Simulation summary

With MACE-MPA-0 (machine-learned potential), we obtain for trigonal Ga$_{4}$NP$_{2}$Sb (P3m1, #156) a volume of 20.4 Å³/atom.
With MACE-MPA-0 (machine-learned potential), we obtain for AgGaTe2O8 (C2/m) a volume of 16.1 Å³/atom.
Calculations on rhombohedral SbInO$_{3}$ (R3c, #161) with PBEsol yield a volume of 15.0 Å³/atom.
Calculations on tetragonal MgY$_{2}$ScC (P4/mmm, #123) with PET-MAD-S 1.6 (machine-learned potential) yield a volume of 22.8 Å³/atom.
Calculations on NaAgAl2S4 (I-4) (-1% biaxial strain in the (001) plane) with r²SCAN yield a volume of 21.9 Å³/atom.
With PBEsol, we obtain for orthorhombic TiNbSi$_{2}$ (Immm, #71) a volume of 14.9 Å³/atom.
Experimentally, unstrained WS2 (P63/mmc) has a volume of 17.68 Å³/atom (diffraction). Calculations on 2H-WS$_{2}$ ([1$\bar{1}$00] axis strained uniaxially by +1%) with GFN1-xTB (tight binding) (remark: doubtful: it relaxed to a cell whose proportions differ from the given one's by over 8%) yield a volume of 17.2 Å³/atom.
Calculations on cubic CaFeO$_{3}$ with rVV10+U yield a volume of 11.2 Å³/atom.
With r²SCAN, we obtain for Hf6CdAg5 (Cmm2) a volume of 19.6 Å³/atom.
Calculations on Cu2STe (P-4m2) (+1.6% biaxial strain in the (100) plane) with LDA yield a volume of 20.0 Å³/atom.
Calculations on orthorhombic CsLaLuF$_{7}$ (Amm2, #38) with SOGGA yield a volume of 18.6 Å³/atom.
Calculations on monoclinic CdHg$_{2}$ZnTeS$_{3}$ (Cm, #8) with MACE-MPA-0 (machine-learned potential) yield a volume of 27.4 Å³/atom.